Calculated properties

Within GGA-PBEsol, Sc5PdAl4 (space group P4/mmm) (on the lattice of Sc5PdGa4) is found to have an elastic constant C44 of 81.82 GPa and a Poisson's ratio (Hill average) of 0.304.
Within r²SCAN, BiI (space group F-43m, No. 216) (remark: doubtful: it includes the strain energy of another functional's geometry) is found to have an energy of formation of 0.55 eV/atom. Experimentally, BiI (C2/m) has a formation enthalpy of -13.33 kcal/mol, or -0.289 eV/atom (298 K).
Within r²SCAN, PbZr (space group Cmcm, No. 63) is found to have a volume of 24.8 Å³/atom.
Within GGA-PBEsol, CuBaSF (space group P4/nmm, No. 129) is found to have a density of 5.734 g/cm³, a mean distance to the nearest neighbour of 2.491 Å, a lattice constant a of 4.037 Å, a lattice constant c of 8.952 Å and a mean distance from the S site to its 4 nearest neighbours of 2.397 Å. In experiments on CuBaSF (P4/nmm), a = 4.123, c = 9.033 Å.